Computed values

Within LDA, the (110) surface of B2 NiAl (Pm-3m) (18.2 Å film) is found to have a vacuum work function of 4.86 eV. Measurements on it find a work function of 4.8 eV (single crystal, (110) face).

The (10-10) facet of calcium silver phosphide CaAgP (P-62m) (12.0 Å thick) was studied in PBE+D3(BJ) (remark: doubtful), where its vacuum work function equals 2.45 eV.

The (100) facet of calcium palladium arsenide CaPd2As2 (I4/mmm) (6.4 Å thick) was studied in r2SCAN (remark: doubtful), where its vacuum work function equals 4.00 eV.

Within r2SCAN, a freestanding sheet of 1T-PtSe2 (P-3m1) (layer count 5) is found to have a vacuum work function of 4.80 eV.

Within r2SCAN, a (100) film of MnFeB2 (about 7 Å thick (on the ordered crystal's own axes), with V for the outermost Fe) (remark: doubtful) is found to have a vacuum work function of 4.43 eV.

The (10-10) surface of MnSe (P63/mmc) (9.8 Å film) was studied in LDA (remark: not the ground state), where its vacuum work function equals 5.01 eV.

Within PBE, the (010) facet of tantalum tungsten carbide Ta5WC6 (Cmmm) (20.1 Å thick) is found to have a vacuum work function of 3.78 eV.

Within r2SCAN, the (001) facet of titanium oxide Ti3O5 (Cmcm) (9.9 Å thick) (remark: doubtful) is found to have a vacuum work function of 3.03 eV.

The (0001) surface of ReFe3 (P63/mmc) (10.0 Å film) was studied in PBEsol (remark: doubtful), where its vacuum work function equals 5.26 eV.

Within PBE, the (110) facet of copper selenide CuSe2 (Pa-3) (8.7 Å thick) is found to have a vacuum work function of 5.20 eV.

The (0001) facet of Au-In-Sn compound AuInSn (R-3m) (15.3 Å thick) was studied in r2SCAN, where its vacuum work function equals 4.27 eV.

The (110) facet of thorium silicide ThSi2 (I41/amd) (5.8 Å thick) was studied in r2SCAN+SOC, where its vacuum work function equals 3.67 eV.

Within PBE, the (11-20) facet of ordered Hf0.5Zr0.5N (P-6m2) (4.8 Å thick) is found to have a vacuum work function of 3.67 eV.

The (010) facet of ordered Hf0.5Ti0.5Si (Pmc21) (15.3 Å thick) was studied in vdW-DF-cx, where its vacuum work function equals 3.72 eV.

The (010) surface of Sb2SeTe2 (Cm) (6.3 Å film) was studied in PBE, where its vacuum work function equals 4.62 eV.

Within PBEsol, the (100) facet of cobalt zirconium silicide Co2ZrSi2 (I4/mmm) (5.6 Å thick) is found to have a vacuum work function of 4.57 eV.